formula & space group & case & observed & method & remark & result \\
\hline
B2Al4PAs5 & Cm & - & - & GGA-PBEsol & - & energy of formation -0.16 eV per atom \\
wurtzite AlSb & P63mc & -2.4% biaxial strain in the (0001) plane & unstrained AlSb (zincblende, F-43m): static permittivity = 11 & GGA-PBE & doubtful & static permittivity 12.8 \\
Ga₄TeSe₂S & P3m1 & - & - & PBE+D3(BJ) & - & volume 25.1 Å³ per atom \\
KNaZn2F6 & Fm-3m & +1.5% uniaxial strain along [001] & - & PW91 & - & volume 13.6 Å³ per atom \\
Fe2PtNi5 & P4/mmm & -0.5% uniaxial strain along [001] & - & GGA-PBE & - & density of states within about 0.2 eV of the Fermi level 0.740 states/eV per atom; spin polarisation near the Fermi level -60.33 %; largest spin moment on one atom 3.025 μB \\
AlGaAsSb & P3m1 & -1.5% biaxial strain in the (0001) plane & - & PET-MAD-S 1.6 (machine-learned potential) & - & volume 25.5 Å³ per atom \\
AlVHf₃Si₃ & Pm & +2.4% uniaxial strain along [010] & - & GGA-PBEsol & - & volume 16.4 Å³ per atom \\
Pb₂TeSeO₆ & Pm & - & - & GGA-PBEsol & - & energy of formation -1.13 eV per atom \\
Ir₃CoHf₄Sb₄ & P4̄3m & +1.5% uniaxial strain along [111] & - & r²SCAN & - & hole mass (harmonic mean over directions) 0.320 m_e; energy relative to the unstrained cell 2.904 meV/atom; uniaxial stress, positive in tension 3.079 GPa \\
zirconium orthosilicate (ZrSiO₄) & Cmmm & - & ZrSiO4 (phase not stated): band gap = 6.5 eV & revTPSS & - & calculated band gap 1.52 eV \\
manganese dioxide (MnO₂) & P4₂nm & +0.5% uniaxial strain along [110] & - & PBE0 & - & net moment 0.00 μB per atom \\
NiPd₂PtSi₄ & Pm & +3% uniaxial strain along [010], other dimensions held & - & PET-OMAD-S (machine-learned potential) & - & energy relative to the unstrained cell 7.862 meV/atom; uniaxial stress, positive in tension 5.874 GPa \\
ZrTiSe4 & P4/nbm & - & ZrTiSe4 (P2/m): volume = 23.13 Å³/atom (diffraction) & GGA-PBE & - & volume 23.2 Å³ per atom \\
Ge₇Si₅ & P3m1 & -1.5% biaxial strain in the (10-10) plane & - & Tersoff (force field) & - & energy relative to the unstrained cell 5.697 meV/atom; mean in-plane stress, positive in tension -2.885 GPa \\
cubic LAO & - & - & volume = 11.11 Å³/atom (diffraction) & r2SCAN+rVV10 & - & volume 10.8 Å³ per atom \\
RbLiTa2O6 & R32 & - & - & SCAN & doubtful: it includes the strain energy of another functional's geometry & energy of formation -2.82 eV per atom \\